Computed values

PET-MAD-S 1.6 (machine-learned potential) gives tetragonal Nb5Ge3 (I4/mcm) (at 10 GPa) an average volume per atom of 16 Å^3/atom. TM gives tetragonal FeRuTiHf (P4mm) an average volume per atom of 15 Å^3/atom. MACE-MPA-0 (machine-learned potential) gives Sc4Pt3Zn (P4/mmm) an average volume per atom of 18 Å^3/atom. DFT-PBEsol gives tetragonal ReCa2O4 (I4/mmm) an average volume per atom of 13 Å^3/atom. DFT-PBEsol predicts that trigonal YSr2O3 (P-3m1) (ordered P-3m1 structure with 33% unlike-atom pairs) has an average volume per atom of 15 Å^3/atom. rev-vdW-DF2 predicts that hexagonal Sb2Si3S9 (P6_3/m) (+2% isotropic strain within the (0001) plane) has an average volume per atom of 26 Å^3/atom. OFR2 gives ReFe2Si (Fm-3m) an average volume per atom of 12 Å^3/atom. PET-OMAD-S (machine-learned potential) gives hexagonal Al3Pt2 (P6_3/mmc) (at 6 GPa) an average volume per atom of 16 Å^3/atom. DFT (r2SCAN) predicts that hexagonal AlTiB4 (P6/mmm) has an average volume per atom of 8 Å^3/atom. hybrid DFT (HSE06) predicts that tetragonal VCu2NaS4 (P-42m) (+2.4% [110] uniaxial strain) has an average volume per atom of 26 Å^3/atom. DFT (r2SCAN) gives tetragonal MnMg4STe4 (I-4) an average volume per atom of 31 Å^3/atom. PET-OMat-S (machine-learned potential) predicts that La2FeIr4Ge3 (P-4m2) (remark: not the ground state) has an average volume per atom of 19 Å^3/atom. DFT-PBEsol predicts that tetragonal NbCs2Br2I4 (I4/mmm) has an average volume per atom of 39 Å^3/atom. DFT-PBEsol predicts that rhombohedral SnAl2MnO6 (R3) has an average volume per atom of 10 Å^3/atom. MACE-MPA-0 (machine-learned potential) predicts that ScIrRuB2 (I-4m2) has an average volume per atom of 12 Å^3/atom. SevenNet-0 (machine-learned potential) gives LiSr2AuO4 (P4/mmm) an average volume per atom of 14 Å^3/atom. EAM (force field) predicts that orthorhombic AlCuAgPt (Pmmm) (-0.8% isotropic strain within the (001) plane) (remark: doubtful: it relaxed to a cell whose proportions differ from the given one's by over 8%) has an average volume per atom of 15 Å^3/atom. r2SCAN+rVV10 gives tetragonal Bi5Cu4Y2 (I4/mmm) an average volume per atom of 23 Å^3/atom. DFT (r2SCAN) gives monoclinic BiSn4Ga2As (C2) an average volume per atom of 31 Å^3/atom. vdW-DF-C09 predicts that rhombohedral Sn4Au2Pd (R-3m) has an average volume per atom of 23 Å^3/atom. DFT-PBEsol predicts that tetragonal RbCoF3 (rubidium cobalt trifluoride) (P4/mmm) has an average volume per atom of 14 Å^3/atom. MACE-MPA-0 (machine-learned potential) gives Ni2Ag6In (Immm) an average volume per atom of 17 Å^3/atom. PET-OMAD-S+D3(BJ) (machine-learned potential) predicts that SnF4 (C2/c) has an average volume per atom of 11 Å^3/atom. When SnF4 (I4/mmm) is measured, the volume is 13.01 Å³/atom (diffraction). DFT-PBEsol predicts that tetragonal GaHgSe2 (I4/mcm) (at 2 GPa) has an average volume per atom of 22 Å^3/atom.